Within HSE06, GeAs4S7 in #164 is found to have a theoretical Eg^dir of 0.947 eV.
Within PBE0, PS2 in #12 is found to have a theoretical band gap of 2.25 eV.
Co3Cu5 in #123 was studied in SCAN+rVV10, where its net magnetization equals 0.66 μ_B/atom.
Within PET-OMAD-S (machine-learned potential), ordered CuAl0.5Ga0.5Se2 in #82 is found to have a V/N of 21.4 A^3/atom.
Ba2Mg5Si3 in #99 was studied in r2SCAN, where its density of states N(E) averaged over approximately EF ± 0.2 eV equals 0.259 states/eV per atom.
Within r2SCAN, Hf4CrN4 in #87 is found to have a density of states N(E) averaged over approximately EF ± 0.2 eV of 0.321 states/eV per atom, a spin polarization near EF of 7.21 % and a largest local spin magnetic moment μ_spin of 2.264 μ_B.
Within PBEsol, Ta5Sb in P-62m is found to have a V/N of 18.3 A^3/atom.
ordered Zn0.6Cd0.2Hg0.2Se0.2Te0.8 in #6 (under uniaxial strain of +3% in the [010] direction) was studied in HSEsol, where its theoretical Eg^dir equals 0.624 eV.
Within vdW-DF2, Ir4Cu3Al in I4/mmm is found to have a V/N of 14.5 A^3/atom.
Within PBEsol, RaNiCl6 in #166 is found to have a formation energy of -1.21 eV per atom.
Co3Rh2PtNi2 in #8 was studied in r2SCAN, where its density of states N(E) averaged over approximately EF ± 0.2 eV equals 0.877 states/eV per atom, its spin polarization near EF equals -62.89 % and its largest local spin magnetic moment μ_spin equals 2.133 μ_B.
Within MACE-MPA-0 (machine-learned potential), CrPt6P in #123 is found to have a softest optical mode frequency at q = 0 (negative if unstable) of -204.9 cm⁻¹.
Within HSEsol, Sc4AuCu2Ga in #166 is found to have a theoretical band gap of 0.00 eV.
Within r2SCAN, RhNiCu3Al5 in #99 (under biaxial strain of +2% in the (100) plane) is found to have a density of states N(E) averaged over approximately EF ± 0.2 eV of 0.290 states/eV per atom, an energy relative to the unstrained structure of 3.849 meV per atom and an avg. in-plane stress (+ = tension) of 2.317 GPa.
Within WC, Sn2ZrS4Te2 in #164 (under uniaxial strain of -2.25% in the [11-20] direction) is found to have a density of states N(E) averaged over approximately EF ± 0.2 eV of 0.314 states/eV per atom.
Within optB88-vdW, GeSi5C5Sn in #25 (remark: doubtful: it includes the strain energy of another functional's geometry) is found to have a formation energy of 0.19 eV per atom.
Within PET-OMat-S (machine-learned potential), W (tungsten) in #223 (under uniaxial strain of -1% in the [110] direction) is found to have a V/N of 16.4 A^3/atom. Experimentally, unstrained W (Pm-3n) has a volume of 16.42 Å³/atom (diffraction).
Within HSE06, Fe3Si2 in #166 (under biaxial strain of -2.25% in the (0001) plane) is found to have a density of states N(E) averaged over approximately EF ± 0.2 eV of 0.227 states/eV per atom, a spin polarization near EF of 0.74 % and a largest local spin magnetic moment μ_spin of 2.440 μ_B.
VW2MoSe8 in Imm2 was studied in rev-vdW-DF2, where its theoretical band gap equals 0.00 eV.
Within MACE-MPA-0 (machine-learned potential), Ba2TiSnO6 in #123 is found to have a V/N of 13.8 A^3/atom.
Within HSE12s, Hf2ZrTiN4 in Pmmm is found to have a softest optical mode frequency at q = 0 (negative if unstable) of 109.3 cm⁻¹.
K2SI3Br3 in #42 (under biaxial strain of +1.6% in the (001) plane) was studied in LDA, where its V/N equals 30.7 A^3/atom.
FeIrN4 in #18 was studied in PET-OMat-S (machine-learned potential), where its V/N equals 8.5 A^3/atom.
Within HSE06, Ca2PtO4 in #65 (at 3 GPa) is found to have a theoretical band gap of 3.15 eV.